Calculated properties

Within PBEsol, hcp In (#194) (initial space group Cmcm) is found to have a density of states within about 0.2 eV of the Fermi level of 0.454 states/eV per atom, a mean Fermi velocity of 13.72 10⁵ m/s, a shear modulus (Hill average) of 3.17 GPa, a Young's modulus (Hill average) of 9.28 GPa, a Poisson's ratio (Hill average) of 0.464 and a longitudinal speed of sound in a polycrystal of 2.528 km/s. In experiments on In (A6, I4/mmm), the shear modulus is 3.68 GPa. In experiments on In (I4/mmm), the Young's modulus is 10.8 GPa (annealed) and the Poisson's ratio is 0.4498 (293 K). In experiments on In (tetragonal, I4/mmm), the longitudinal speed of sound is 2460 m/s (293 K). Within r²SCAN+SOC, RePd2 (Cmcm) is found to have a density of states within about 0.2 eV of the Fermi level of 0.704 states/eV per atom. trigonal MnSeTe (#156) was studied in MS2, where its density of states within about 0.2 eV of the Fermi level equals 0.319 states/eV per atom, its mean Fermi velocity equals 4.806 10⁵ m/s, its spin polarisation near the Fermi level equals 69.46 % and its largest spin moment on one atom equals 3.327 μB. Within r2SCAN, orthorhombic Ge3Mn4PbSr2 (#38) (remark: doubtful: it relaxed to a cell whose proportions differ from the given one's by over 8%) is found to have a density of states within about 0.2 eV of the Fermi level of 0.320 states/eV per atom, a spin polarisation near the Fermi level of 16.71 %, a shear modulus (Hill average) of 35.60 GPa, a Young's modulus (Hill average) of 87.38 GPa, a largest spin moment on one atom of 4.060 μB and a Poisson's ratio (Hill average) of 0.227. Within PBEsol, Sc3Pb (Pm-3m) is found to have a density of states within about 0.2 eV of the Fermi level of 2.164 states/eV per atom, a mean Fermi velocity of 1.711 10⁵ m/s, a shear modulus (Hill average) of 27.39 GPa, a Young's modulus (Hill average) of 72.04 GPa, an elastic constant C11 of 90.66 GPa and an elastic constant C12 of 51.93 GPa. Within LDA, rhombohedral Mg3Zr2 (#166) (+3% (0001) biaxial strain) is found to have a density of states within about 0.2 eV of the Fermi level of 0.717 states/eV per atom, an energy relative to the unstrained cell of 12.30 meV/atom and a mean in-plane stress, positive in tension of 3.088 GPa. Within r2SCAN, RhNi2Ag3 (P4/mmm) is found to have a density of states within about 0.2 eV of the Fermi level of 1.071 states/eV per atom, a spin polarisation near the Fermi level of -67.51 % and a largest spin moment on one atom of 0.870 μB. tetragonal CGeSi2 (#115) (at 7.5 GPa) was studied in MS-PBEl, where its density of states within about 0.2 eV of the Fermi level equals 0.169 states/eV per atom and its mean Fermi velocity equals 4.778 10⁵ m/s. Within LDA (VWN), tetragonal CGe2LaMo2 (#123) is found to have a density of states within about 0.2 eV of the Fermi level of 0.556 states/eV per atom. Within SCAN, cubic CoFeGaV (#216) (-1.6% (001) biaxial strain) is found to have a density of states within about 0.2 eV of the Fermi level of 0.523 states/eV per atom, a mean Fermi velocity of 1.890 10⁵ m/s, a spin polarisation near the Fermi level of 86.47 % and a largest spin moment on one atom of 0.889 μB. Within LDA, tetragonal In2SbTe (#123) (fixed Sc2SbTe cell) is found to have a density of states within about 0.2 eV of the Fermi level of 0.263 states/eV per atom and a mean Fermi velocity of 11.76 10⁵ m/s. Within LDA, tetragonal Al3CuRu2 (#123) is found to have a density of states within about 0.2 eV of the Fermi level of 0.348 states/eV per atom. rhombohedral Co4V3Zn (#166) (fixed Ti3Co4Zn cell) was studied in r2SCAN, where its density of states within about 0.2 eV of the Fermi level equals 0.634 states/eV per atom, its spin polarisation near the Fermi level equals 95.16 % and its largest spin moment on one atom equals 1.543 μB. Within r²SCAN+SOC, rhombohedral Al2BGaSb4 (#160) is found to have a density of states within about 0.2 eV of the Fermi level of 0.026 states/eV per atom. Within rMS-RPBEl, orthorhombic AsGa4N3 (#25) is found to have a density of states within about 0.2 eV of the Fermi level of 0.074 states/eV per atom. tetragonal GePd2 (#139) was studied in vdW-DF-cx, where its density of states within about 0.2 eV of the Fermi level equals 0.292 states/eV per atom, its mean Fermi velocity equals 9.348 10⁵ m/s, its Drude plasma energy (mean over directions) equals 6.608 eV, its Drude plasma energy (in the basal plane) equals 5.429 eV, its Drude plasma energy (along c) equals 8.489 eV and its resistivity times mean free path, ρλ (mean over directions) equals 11.48 10⁻¹⁶ Ω m². Within AM05+SOC, cubic AlMnMoW (#216) (fixed WMnFeAl cell) is found to have a density of states within about 0.2 eV of the Fermi level of 0.979 states/eV per atom and a largest spin moment on one atom of 0.001 μB. Within PBEsol, orthorhombic HfNiPdPt (#47) is found to have a density of states within about 0.2 eV of the Fermi level of 0.234 states/eV per atom, a mean Fermi velocity of 2.842 10⁵ m/s, a shear modulus (Hill average) of 105.0 GPa, a Young's modulus (Hill average) of 271.8 GPa, a Drude plasma energy (mean over directions) of 2.458 eV and a resistivity times mean free path, ρλ (mean over directions) of 55.38 10⁻¹⁶ Ω m². monoclinic As3Ba (#12) (-0.8% (001) biaxial strain) was studied in LDA, where its density of states within about 0.2 eV of the Fermi level equals 0.134 states/eV per atom. orthorhombic Ge2Ni3PtSi2 (#38) was studied in TASK, where its density of states within about 0.2 eV of the Fermi level equals 0.269 states/eV per atom. cubic CuTa3 (#223) was studied in r2SCAN, where its density of states within about 0.2 eV of the Fermi level equals 1.338 states/eV per atom, its shear modulus (Hill average) equals 75.04 GPa, its Young's modulus (Hill average) equals 199.8 GPa, its elastic constant C11 equals 364.4 GPa, its elastic constant C12 equals 114.1 GPa and its elastic constant C44 equals 52.58 GPa. rhombohedral BTi2 (#160) was studied in PBEsol, where its density of states within about 0.2 eV of the Fermi level equals 0.723 states/eV per atom. rhombohedral Be3HgS2Te2 (#160) was studied in HSE06, where its density of states within about 0.2 eV of the Fermi level equals 0.156 states/eV per atom. trigonal AuSbSn (#156) was studied in SCAN+rVV10, where its density of states within about 0.2 eV of the Fermi level equals 0.416 states/eV per atom and its mean Fermi velocity equals 11.79 10⁵ m/s. orthorhombic NbW (#65) (at 5 GPa) was studied in PBEsol, where its density of states within about 0.2 eV of the Fermi level equals 0.579 states/eV per atom, its mean Fermi velocity equals 8.004 10⁵ m/s, its Drude plasma energy (mean over directions) equals 8.347 eV and its resistivity times mean free path, ρλ (mean over directions) equals 6.592 10⁻¹⁶ Ω m². Within PBEsol, cubic FeSi (#221) is found to have a density of states within about 0.2 eV of the Fermi level of 0.352 states/eV per atom, a mean Fermi velocity of 1.800 10⁵ m/s, a shear modulus (Hill average) of 124.1 GPa, a Young's modulus (Hill average) of 321.4 GPa, an elastic constant C11 of 465.6 GPa and an elastic constant C12 of 158.1 GPa. Experimentally, FeSi (P213) has a shear modulus of 116.5 GPa (ultrasonic interferometry with synchrotron X-rays) and a Young's modulus of 310 GPa. Within r²SCAN+rVV10, L12 Rh3Zr is found to have a density of states within about 0.2 eV of the Fermi level of 0.816 states/eV per atom and a mean Fermi velocity of 4.638 10⁵ m/s. trigonal AgCu2Pd3 (#164) (applied [11-20]–[0001] shear of +1.2%) was studied in PBEsol, where its density of states within about 0.2 eV of the Fermi level equals 0.484 states/eV per atom, its energy relative to the unstrained cell equals 0.329 meV/atom and its shear stress equals 0.638 GPa. hexagonal CaSnZn (#194) was studied in HSEsol, where its density of states within about 0.2 eV of the Fermi level equals 0.095 states/eV per atom. Within LDA (VWN), tetragonal Rh3Si (#123) is found to have a density of states within about 0.2 eV of the Fermi level of 1.535 states/eV per atom, a mean Fermi velocity of 2.460 10⁵ m/s and a largest spin moment on one atom of 0.000 μB. Within HSE06, PtPd2In (P4/mmm) is found to have a density of states within about 0.2 eV of the Fermi level of 0.502 states/eV per atom, a mean Fermi velocity of 5.221 10⁵ m/s, a shear modulus (Hill average) of 51.52 GPa, a Young's modulus (Hill average) of 140.7 GPa, an elastic constant C11 of 210.8 GPa and an elastic constant C12 of 158.3 GPa. ScZrW4 (F-43m) was studied in HISS, where its density of states within about 0.2 eV of the Fermi level equals 0.637 states/eV per atom.